Computed values

The (100) surface of Hg3STe2 [Cmc21] (13.4 Å film) was studied in DFT (r2SCAN), where its γ_surf equals 0.1 J/m^2.

a (101̄0)-oriented ZrCoZn surface [P6̄2m] (d_slab = 11.7 Å) was studied in rVV10 (remark: doubtful: it includes the strain energy of another functional's geometry), where its γ_surf equals 2.1 J/m^2.

The (101) surface of Hf4IrAs [P4/mcc] (8.4 Å film) was studied in MS-PBEl (remark: doubtful: it includes the strain energy of another functional's geometry), where its γ_surf equals 1.9 J/m^2.

Within GW (G0W0@r²SCAN), Cl substituting for S (site 2 of 3) in La3AgSnS7 [P63] (1 in 14) (remark: doubtful) is found to have a calculated largest eigenvalue gap in the neighborhood of the Fermi level of 1.233 eV.

A substitutional Ga impurity at the Si site (site 8 of 8) in Hf₃W₂Ti₃Si₈ [Pm] (1 of 16 replaced) was studied in PET-OMat-S (machine-learned potential), where its substitution energy E_sub equals 0.4 eV.

a (010)-oriented ordered Sc₀.₂In₀.₈N surface [Cm] (d_slab = 3.5 Å) was studied in hybrid DFT (HSE06), where its γ_surf equals 1.3 J/m^2.

Within HISS, a (112̄0)-oriented Mo₃Ru₅ surface [P6̄m2] (d_slab = 4.1 Å) is found to have a calculated VBM–CBM gap of 0.0 eV.

The (11-20) surface of MgHg2ZnS4 [R3m] (6.0 Å film) was studied in DFT (r2SCAN), where its electron affinity equals 4.0 eV.

a (100)-oriented NaAg₄Cl₅ surface [I4/mmm] (d_slab = 5.8 Å) was studied in DFT (r2SCAN) (remark: doubtful: the cells may differ in a second way, such as a distortion that only some of them made, so their differences needn't come from the stated change), where its γ_surf equals 0.4 J/m^2.

Within SCAN+rVV10, the (100) surface of In2GaP2Sb [I-4m2] (8.4 Å film) is found to have an electron affinity of 4.1 eV.

A substitutional Si impurity at the Ge site in NaGaGeS₄ [I4̄] (1 of 4 replaced) was studied in hybrid DFT (HSE06), where its substitution energy E_sub equals -1.0 eV.

A substitutional Rh impurity at the Si site in chalcopyrite MgSiP₂ (1 of 10 replaced) was studied in hybrid DFT (HSE06), where its calculated largest eigenvalue gap in the neighborhood of the Fermi level equals 0.559 eV, its calculated HOMO-LUMO gap equals 0.330 eV, its total magnetic moment per cell equals 1 μ_B and its largest on-site spin moment equals 0.342 μ_B. In the lab, undoped MgSiP2 (chalcopyrite, I-42d) shows a band gap of 2.34 eV (UV-vis-NIR transmittance).

Within DFT (r2SCAN), a substitutional Ni impurity at the Mn site in TiMnRh₂ [P4/mmm] (1 of 8 replaced) is found to have a DOS within ~0.4 eV of EF of 0.364 states/eV per atom, a spin polarisation in the vicinity of the Fermi level of -7.62 %, a total magnetic moment per cell of 36.56 μ_B and a largest on-site spin moment of 4.144 μ_B.

Within hybrid DFT (HSE06), a 2D sheet of HfCrS₂Te₂ [P2/m] (1L nanosheet) is found to have a calculated VBM–CBM gap of 0.0 eV.

Within DFT-LDA, a substitutional P impurity at the Se site (site 3 of 3) in CdZn₂Se₃ [Cc] (1 of 18 replaced) (remark: doubtful: it includes the strain energy of another functional's geometry) is found to have a substitution energy E_sub of 2.0 eV.

Ta₂Ru₅Rh [Amm2] was studied in DFT (r2SCAN), where its DOS within ~0.4 eV of EF equals 1.017 states/eV per atom and its ΔH_mix relative to TaRh₃ (P63/mmc) and TaRu₃ (P63/mmc) equals -4.299 meV atom⁻¹.

K₃Ag₃As₂ [R3̄m] was studied in SevenNet-0+D3(BJ) (machine-learned potential), where its C44 equals 9.36 GPa, its isotropic Poisson ratio (VRH) equals 0.303, its longitudinal sound velocity vl (polycrystalline) equals 2.897 km s⁻¹, its speed of sound (shear waves, polycrystal) equals 1.540 km s⁻¹ and its Debye temperature from elastic wave velocities equals 171.3 K.

a (010)-oriented HfGe surface [Cmcm] (d_slab = 10.0 Å) was studied in MACE-MPA-0 (machine-learned potential), where its γ_surf equals 1.4 J/m^2.

A neutral O vacancy defect (next to 3 Mg and 1 Sn) in Mg₄SnSiO₈ [C2/m] (simulation box of 28 atoms) was studied in hybrid DFT (HSE06), where its average outward relaxation of the first-neighbor shell around the defect equals -0.002 angstrom and its largest displacement of a host atom equals 0.292 angstrom.

Sr₂PtCuAl₄ [Pm] was studied in PET-OMat-S (machine-learned potential), where its V/N equals 22 Å³/atom.

PbCdSn₂Se₃S [Cm] was studied in DFT (PBEsol) (remark: doubtful: the gap is so narrow that the bands may be inverted), where its CBM effective mass equals 0.18 m_0.

a (100)-oriented Ga₅Al₇ surface [C2/m] (d_slab = 6.6 Å) was studied in hybrid DFT (HSE06), where its calculated VBM–CBM gap equals 0.0 eV.

The neutral N interstitial in BaAg₃Sb₂ [P1̄] (24-atom cell, μi = μi(pure element)) was studied in MACE-MPA-0 (machine-learned potential), where its formation energy E_f equals 0.9 eV.

Within DFT-LDA, the (001) surface of Zr2MoGe6 [C222] (20.6 Å film) is found to have a WF of 3.8 eV.